Calculated properties

AlAs3In3N (space group P3m1); MACE-MPA-0 (machine-learned potential); shear modulus (Hill average): 26.02 GPa; Young's modulus (Hill average): 69.15 GPa; elastic constant C11: 104.7 GPa; elastic constant C12: 54.91 GPa; elastic constant C13: 41.91 GPa; elastic constant C33: 119.2 GPa
NiInGaTe4 (space group I-4); DFT (PBEsol); density: 6.202 g/cm³; mean distance to the nearest neighbour: 2.535 Å; lattice constant a: 5.824 Å; lattice constant c: 11.90 Å; mean distance from the Ni site to its 4 nearest neighbours: 2.453 Å
AlCoNi (space group I4mm); revTPSS; formation energy: -0.28 eV per atom
AgAl5Ni4 (space group P4/mmm); DFT (r2SCAN) (remark: doubtful); density of states within about 0.2 eV of the Fermi level: 0.355 states/eV per atom
C4N5S3 (space group P-1); DFT-LDA; volume: 12.0 Å³ per atom; vs experiment: volume 13.91 Å³/atom (293 K, diffraction)
ScInPbBr6 (space group P312); SevenNet-l3i5 (machine-learned potential) (remark: without LO-TO splitting); highest zone-center phonon: 188 cm⁻¹
Sr3Cd2SnGe (space group Imm2); PET-OMat-S (machine-learned potential); shear modulus (Hill average): 11.73 GPa; Young's modulus (Hill average): 30.82 GPa; Poisson's ratio (Hill average): 0.313; longitudinal speed of sound in a polycrystal: 2.948 km/s; transverse speed of sound in a polycrystal: 1.537 km/s; elastic Debye temperature: 160.6 K
HfS8Sn2Zr (space group P2/m), shear strain of +4.5% between the [100] and [010] directions; rev-vdW-DF2; energy relative to the unstrained cell: 5.363 meV/atom; shear stress: 1.663 GPa